Simulation summary

LiBa₄B₃N₆ in Im3̄m, #229 by optB88-vdW → V/N 17.4 Å3/atom
Tl₂LiIrCl₆ (thallium lithium iridium chloride) in I4/m, #87 by SG4 → m_e* 0.78 m_0
MgCd₂PClI₂ in Pm, #6 by HSE06 → m_e* 0.27 m_0
Cs₂HgPbCl₆ (cesium mercury lead chloride) in Fm3̄m, #225 by r2SCAN → V/N 33.1 Å3/atom
In3GaSe3S in Cm, at 6 GPa by PET-MAD-S 1.6+D3(BJ) (machine-learned potential) → V/N 23.9 Å3/atom
In₄BiSb₃ (indium bismuth antimonide) in I4mm, #107, at 1.5 GPa by sX-LDA → computed VBM–CBM gap 0.00 eV
Rh₂IrAl₃ intermetallic in P4/mmm, #123 by r2SCAN → V/N 13.3 Å3/atom
Hg₂AuCu intermetallic in P4/mmm, #123 by MS0 → electronic density of states near the Fermi level (within about 0.4 eV) 0.275 states/eV per atom
Sc₂H₂ClBr₃ in P3m1, #156 by rVV10 → lowest optical phonon frequency at Γ (imaginary shown as negative) 21.22 1/cm
ZrAgAl intermetallic in P6̄m2, #187, +1.5% uniaxial strain along [0001] by AM05 (remark: without LO-TO splitting) → ω_max(Γ) 318 1/cm
Ga4As3Bi in P-43m by HSE06 → V/N 25.0 Å3/atom
BaAu3Si in Pm-3m by AM05 → formation energy per atom -0.44 eV atom⁻¹
CsNaOsO₄ (cesium sodium osmium oxide) in I4̄, #82, -1% biaxial strain in the (100) plane by r2SCAN → low-frequency dielectric constant 4.4
antifluorite dilithium telluride, -0.5% biaxial strain in the (001) plane by r2SCAN+D3(BJ) → low-frequency dielectric constant 7.7
NbMo₂ intermetallic in Fd3̄m, #227 by r2SCAN → ρ 9.223 g/cm³, mean distance to the closest neighbouring atom 2.778 angstrom, a-axis length 7.430 angstrom, mean Mo–neighbor distance (6 nearest neighbors) 2.627 angstrom
Ti₂ZnGe (titanium zinc germanide) in I4/mmm, #139 by PBEsol → lowest optical phonon frequency at Γ (imaginary shown as negative) 171.0 1/cm, ρ_ph(300 K) in the ab plane 17.79 uOhm cm, phonon resistivity ρ_ph parallel to c at room temperature 41.27 uOhm cm, electron-phonon coupling strength λ 0.368, conduction-electron mean free path at room temperature 5.698 nm
ordered Ta₃Al₀.₅Ga₀.₅ in Pm3̄, #200 by r2SCAN → V/N 17.3 Å3/atom
Heusler ZrPd₂Al by MACE-MPA-0 (machine-learned potential) → V/N 17.0 Å3/atom
Ti₃Cu₂ intermetallic in I4/mmm, #139 by HSE12s+SOC → V/N 14.9 Å3/atom
Sr2IrZn in Amm2 by LDA → V/N 25.2 Å3/atom
CSbO₃ in R3̄m, #166 by r2SCAN+D3(BJ) → lowest optical phonon frequency at Γ (imaginary shown as negative) -158.9 1/cm
K₂HfWO₆ (potassium hafnium tungsten oxide) in Fm3̄m, #225 by r2SCAN (remark: without LO-TO splitting) → ω_max(Γ) 921 1/cm
AgBiOTe in P4/nmm, #129, +0.75% shear strain between [001] and [110] by PBEsol → lowest optical phonon frequency at Γ (imaginary shown as negative) 41.37 1/cm
mercuric molybdate (HgMoO₄) in C2/c, #15, +1.6% uniaxial strain along [100] by WC → V/N 13.1 Å3/atom; vs lab value: unstrained HgMoO4 (C2/c): volume 13.58 Å³/atom (diffraction)